Net moment: calculated and measured

### Ba2ZnReO6 (Fm-3m)
| source | value | notes |
|---|---|---|
| GGA-PBEsol | 0.091 μB/atom | calculated |
| MS2 | 0.1 μB/atom | calculated |
| GGA-PBE | 0.099 μB/atom | calculated |
| r²SCAN | 0.1 μB/atom | calculated |
| lab | 0.024 μB | saturation moment per atom, powder, 2 K, SQUID magnetometry |

### LaMnSi (P4/nmm)
| source | value | notes |
|---|---|---|
| r²SCAN | 0.622 μB/atom | calculated |
| GGA-PBE | 0.623 μB/atom | calculated |
| BLYP | 0.588 μB/atom | calculated |
| HSE | 0 μB/atom | calculated |
| GGA-PBEsol | 0.594 μB/atom | calculated |
| WC | 0.585 μB/atom | calculated |
| DFT-LDA | 0.601 μB/atom | calculated |
| vdW-DF-cx | 0.631 μB/atom | calculated |
| lab | 0.08 μB | saturation moment per atom, PbFCl type |

### CeMnNi4 (F-43m)
| source | value | notes |
|---|---|---|
| r²SCAN | 0.837 μB/atom | calculated |
| lab | 0.823 μB/atom | at 2 K, by magnetisation measurements |

### Y3Co11B4 (P6/mmm)
| source | value | notes |
|---|---|---|
| r²SCAN | 0.577 μB/atom | calculated |
| lab | 0.24 μB | saturation moment per atom, Ce3Co11B4 type, 4.2 K, mean moment per Co atom |
| lab | 0.261 μB | saturation moment per atom |

### CuAl2-type CrSb2
| source | value | notes |
|---|---|---|
| DFT-LDA | 0.638 μB/atom | calculated |
| GGA-PBEsol | 0.627 μB/atom | calculated |
| r²SCAN | 0.781 μB/atom | calculated |
| GGA-PBE | 0.688 μB/atom | calculated |
| lab | 0.4 μB | saturation moment per atom, saturation moment |

### UPS (P4/nmm)
| source | value | notes |
|---|---|---|
| DFT-LDA | 0.589 μB/atom | calculated |
| OFR2 | 0.7 μB/atom | calculated |
| GGA-PBE | 0.717 μB/atom | calculated |
| PBEsol+D4 | 0.647 μB/atom | calculated |
| GGA-PBEsol | 0.668 μB/atom | calculated |
| HSE | 0.712 μB/atom | calculated |
| HISS | 0.675 μB/atom | calculated |
| r²SCAN | 0.829 μB/atom | calculated |
| lab | 0.3467 μB | saturation moment per atom, 5 K, spontaneous moment from easy-axis magnetisation |

### Na3CrP2O8 (C2/c)
| source | value | notes |
|---|---|---|
| r²SCAN | 0.214 μB/atom | calculated |
| PBE+U | 0.214 μB/atom | calculated |
| lab | 0.2071 μB | saturation moment per atom, powder, in a saturating field, 1.6 K, pulsed-field magnetisation scaled to SQUID data |

### ordered spinel Li2MgMn3O8
| source | value | notes |
|---|---|---|
| r²SCAN | 0.643 μB/atom | calculated |
| r2SCAN+U | 0.643 μB/atom | calculated |
| lab | 0.643 μB/atom | roughly, at 1.8 K, by magnetisation measurements, on a polycrystal |

### Lu2Co12P7 (P-6)
| source | value | notes |
|---|---|---|
| GGA-PBE | 0.229 μB/atom | calculated |
| r²SCAN | 0.302 μB/atom | calculated |
| lab | 0.19 μB | saturation moment per atom |

### GaV4Se8 (R3m)
| source | value | notes |
|---|---|---|
| GGA-PBE | 0.077 μB/atom | calculated |
| lab | 0.06462 μB | saturation moment per atom, rhombohedral lacunar spinel, single crystal, in a saturating field, SQUID magnetometry |
| lab | 0.06538 μB | saturation moment per atom, rhombohedral distorted lacunar spinel, 1.8 K, SQUID magnetometry |

### 2H-GdI2
| source | value | notes |
|---|---|---|
| r2SCAN+rVV10 | 0 μB/atom | calculated |
| lab | 2.44 μB | saturation moment per atom, bulk |

### PuNi3-type ThFe3 (R-3m)
| source | value | notes |
|---|---|---|
| r²SCAN | 1.63 μB/atom | calculated |
| lab | 1.03 μB | saturation moment per atom, PuNi3 type, 0 K |